{"compound": "ErCu2Ga2", "space_group": "I4/mmm", "system": "interstitial H", "method": "DFT (r2SCAN)", "remark": "4f moments left out", "binding energy for single-H insertion [eV]": -0.09, "ΔV_rel(H_i) [Å³]": 2.0, "change in total magnetization of the cell upon insertion of one H atom [Bohr magnetons]": 0.00}
{"compound": "ScNi", "space_group": "Pm-3m", "method": "DFT (r2SCAN)", "volume [Å³ per atom]": 15.6, "observed": "volume = 15.94 Å³/atom (diffraction)"}
{"compound": "MgAl2O4 spinel", "space_group": "Fd-3m", "system": "ion: Cu, by: interstitial", "method": "the learned potential PET-MAD (on structures that it relaxed and DFT didn't)", "Cu interstitial migration barrier (MLIP) [eV]": 0.07, "Em (Cu_i, 3D, MLIP) [eV]": 0.07}
{"compound": "Ac3 Sb1 Se3", "space_group": "C2, #5", "method": "an optimally tuned hybrid (PBE-based)", "tuned fraction of short-range exact exchange [%]": 21.8, "Wannier function spread (tuning orbital) [Å²]": 4.90}
{"compound": "titanium niobium carbide TiNbC2", "space_group": "R-3m, #166", "method": "DFT (r2SCAN)", "E_f [eV per atom]": -0.84}
{"compound": "La2Ni2In intermetallic", "space_group": "Cmmm, #65", "method": "DFT-PBE", "volume [Å³ per atom]": 23.4}
{"compound": "strontium gadolinium rhodium oxide Sr3GdRhO6", "space_group": "R-3c, #167", "method": "DFT (r2SCAN)", "remark": "the magnetic order is undecided", "largest atom-resolved magnetic moment [Bohr magnetons]": 6.85, "saturation magnetization [T]": 0.52, "lowest energy among non-FM spin configurations, referenced to FM [meV per magnetic atom]": 0.0}
{"compound": "+0.5% strained surface of H3C–Si(O)(O)–CH2–Si–H dimers", "method": "VASP (PBE, half hole)", "Si 2p core-level shift of the left atom [eV]": 2.94, "right-atom Si 2p core level shift [eV]": 0.70}
{"compound": "gunningite (ZnSO4·H2O)", "method": "DFT (r2SCAN)", "theoretical electronic band gap [eV]": 5.25}
{"compound": "SiC: 4H-SiC with 1 C, 1 O and 1 P added, in charge state −1, structure 23a06c", "method": "Our DFT code (PBEsol)", "energy difference ΔE with respect to the starting configuration [eV]": -0.06}
{"compound": "stetindite (CeSiO4)", "method": "hybrid DFT (HSE06)", "theoretical electronic band gap [eV]": 3.19}
{"compound": "RhSn2 intermetallic", "space_group": "Cmce, #64", "method": "a learned potential, on slabs that it relaxed and DFT didn't", "area-weighted surface energy of the Wulff shape (MLIP-relaxed slabs, no DFT relaxation) [J m⁻²]": 1.26, "relative area of the predominant {hkl} family on the equilibrium crystal shape (ECS), from MLIP-optimized slabs without DFT reoptimization [%]": 29, "flatness of the Wulff polyhedron based on surface slabs relaxed only with a machine-learned force field": 1.01, "elongation of the equilibrium crystal shape from slabs relaxed with a machine-learned potential rather than DFT": 1.04, "equilibrium morphology sphericity (slabs optimised by ML potential, not by DFT)": 0.96}
{"compound": "ScGeO2N", "space_group": "P63/mmc", "method": "hybrid DFT (HSE06)", "E_f [eV per atom]": -2.07}
{"compound": "zinc zeolitic imidazolate framework with fluorine in the 2-position and nitrogen in the 4,5-positions", "method": "r2SCAN-D4", "bulk modulus of elasticity [GPa]": 11.1, "theoretical density [g/cm³]": 0.954}
{"compound": "YbB2", "space_group": "P6/mmm", "system": "(11-21) surface", "method": "DFT-PBE", "surface energy [J m⁻²]": 1.76}
{"compound": "aluminum zirconium telluride AlZrTe", "space_group": "Cmcm, #63", "method": "DFT-PBE", "theoretical electronic band gap [eV]": 0.00}
{"compound": "Na-doped SnSe (10^17.5 cm⁻³) grown at 520 °C with an anion share of 1", "method": "Our DFT code (r2SCAN)", "remark": "in holes, at the solubility limit", "log10 doping limit (cm⁻³)": 20.42}
{"compound": "barium silicide BaSi", "space_group": "Pnma, #62", "method": "DFT (r2SCAN)", "theoretical density [g/cm³]": 4.39, "formation energy with respect to competing phases [meV atom⁻¹]": 11, "cohesive energy of the solid [eV per atom]": 3.87, "total density of states (TDOS) at EF [per eV per atom]": 0.18, "observed": "BaSi (Cmcm): density = 4.433 g/cm³ (X-ray)"}
{"compound": "Zr2Bi intermetallic", "space_group": "I4/mmm, #139", "system": "(001)-oriented surface", "method": "r2SCAN+rVV10", "surface energy [J m⁻²]": 1.16}
{"compound": "Ru: the Ru(0001) surface with 3 C and 1 O added, structure 7f8ed9", "method": "Our DFT code (PBEsol)", "energy difference ΔE with respect to the starting configuration [eV]": -0.31}
{"compound": "Br1 N2 O4 Pa3", "space_group": "R-3m, #166", "method": "DFT-PBE", "theoretical smallest valence-to-conduction band separation at the same k-point [eV]": 1.79}
{"compound": "H3C–Si(NH)–Si–H surface dimer at +2% strain", "method": "VASP (PBE, initial state)", "right-atom Si 2p core level shift [eV]": -0.17}
{"compound": "Ca2 O7 Si2 Sr1", "space_group": "I4/mmm, #139", "method": "DFT (r2SCAN)", "self-trapping energy for holes [eV]": 0.41, "depth of the in-gap state of the self-trapped hole [eV]": 1.47}
{"compound": "Ge: the Ge(001) surface with 1 O, 2 P and 2 H added, structure ea0339", "method": "Our DFT code (PBEsol)", "energy difference ΔE with respect to the starting configuration [eV]": -0.34}
{"compound": "O-doped Al48N48 under −1% strain", "method": "HSE (32% exact exchange) with Kumagai-Oba charge correction", "depth of the (+1/−1) charge-state transition level [eV]": 0.745, "defect correlation energy U [eV]": -0.343, "optical ionization energy E_opt [eV]": 2.58}
{"compound": "PtAg2 intermetallic", "space_group": "P-3m1, #164", "method": "DFT (r2SCAN)", "volume [Å³ per atom]": 16.3}
{"compound": "CaAl2Si2", "space_group": "P-3m1", "method": "DFT-PBE", "volume [Å³ per atom]": 21.2, "observed": "volume = 21.11 Å³/atom (diffraction)"}
{"compound": "As1 Br1 O3 Pb1", "space_group": "R-3, #148", "method": "HSE06+D3", "E_f [eV per atom]": -1.24}
{"compound": "hole-doped Cl/Si6/H (ε = +1.5%, p = 2.4×10¹³ cm⁻²)", "method": "DFT (r2SCAN)", "Stark-effect gap shift ΔEg [meV]": -54, "VG [V]": -3.11, "capacitance-equivalent oxide thickness [nm]": 1.53}
{"compound": "silver lanthanum oxide AgLa3O5", "space_group": "Pm, #6", "method": "DFT (r2SCAN)", "volume [Å³ per atom]": 18.1}
{"compound": "beryllium-doped GaSb with a dopant concentration of 10^18.3 cm⁻³, annealed at 400 °C after growth at 400 °C, an anion share of 0.6 and a hydrogen partial pressure of 10^−1 bar", "method": "HSE (33% exact exchange) defect energies in mass action", "log10 hole carrier concentration (cm-3)": 18.30, "supersaturation of the dopant [eV]": -0.318}
{"compound": "lanthanum palladium silicide LaPdSi3", "space_group": "I4mm, #107", "system": "(001)-oriented surface", "method": "DFT (r2SCAN)", "surface energy [J m⁻²]": 1.45}